Computed values

Cl6GeK2Zn in R3, rhombohedral was studied in PET-OMAD-S (machine-learned potential), where its lowest optical phonon frequency at Γ (imaginary shown as negative) equals 38.39 cm⁻¹. ordered Sn0.375Si0.625 in R3m, rhombohedral was studied in HSE06, where its calculated Eg^dir equals 0.514 eV. Ge2Si7Sn3 in Cm, monoclinic was studied in PET-OMat-S (machine-learned potential), where its formation energy from the elements equals 0.12 eV atom⁻¹. GaInSe4Zn in I-4, tetragonal was studied in WC, where its atomic volume equals 24.9 Å3/atom. Within HSE06, orthorhombic copper germanium selenide ((010) plane strained biaxially by -0.5%) is found to have an atomic volume of 21.7 Å3/atom. In the lab, unstrained Cu2GeSe3 (Cc) shows a volume of 21.48 Å³/atom (293 K, diffraction). AlPdRh2 in I4/mmm, tetragonal was studied in optB88-vdW, where its DOS within ~0.2 eV of EF equals 1.235 states/eV per atom and its mean magnitude of the group velocity on the Fermi surface equals 2.350 10⁵ m/s. lithium hexafluoroniobate in C2/m, monoclinic was studied in TASK, where its calculated bandgap energy equals 6.70 eV. AgBaBiS2Se in Pm, monoclinic was studied in GGA-PBEsol, where its aggregate shear-wave velocity VS equals 1.887 km/s and its Debye temperature from elastic constants equals 210.4 K.